rock-salt BaTe, [001] axis strained uniaxially by -1.2% by PBE => low-frequency dielectric constant 13
CsInHf2O6 (P4/mmm), at 9 GPa by MACE-MPA-0 (machine-learned potential) (remark: without LO-TO splitting) => ω_max(Γ) 795 cm-1
GeS₂SeSnTe, isolated sheet, uniaxial ΔL/L0 = +3% along the in-plane direction orthogonal to a shortest lattice vector by rSCAN => WF 5.5 eV
SSeZr (C2/m), lattice fixed to that of SnSSe by PBE+D3(BJ) (remark: doubtful) => average high-frequency dielectric constant 11.38, directionally averaged long-wavelength refractive index 3.373
SrCaTi₂O₆ (strontium calcium titanium oxide) (P4/mmm) by PBEsol => lattice parameter a 5.474 angstrom, length of lattice vector c 3.869 angstrom, mass density 4.574 g cm⁻³, average nearest-neighbor distance 2.094 angstrom
AsO₄P (Pnma) by PBE+D3(BJ) => lowest zone-centre optic mode frequency (negative when imaginary) 40.21 cm-1
chalcopyrite CuGaS2 (I-42d) by LDA => enthalpy of formation -0.7 eV atom⁻¹
TiS₂ (titanium sulfide), isolated sheet, lattice fixed to that of SnS₂ by GLLB-SC => calculated bandgap 1.5 eV
Fe5Co4Ni (Cmmm), +0.8% biaxial strain in the (001) plane by PET-OMat-S (machine-learned potential) => strain energy Es 0.343 meV per atom, average of the two in-plane principal stresses (tension taken as positive) 0.604 GPa
WSe₃ (tungsten selenide) (P4/ncc), under biaxial strain of -3% in the (001) plane, other dimensions fixed by HSE06 (remark: doubtful: the step to a band edge, which was taken from another method's bands, may not hold here) => calculated direct band gap 0.560 eV
GeSi₃W₂ (C2/m) by PBEsol => minimum distance from W to its nearest neighbors 2.613 angstrom, maximum first-shell W–neighbour separation r_max 2.661 angstrom
Sr2Bi (I4/mmm) by PBE => cell volume per atom 40 Å³ per atom [experiment: volume 36.98 Å³/atom (diffraction)]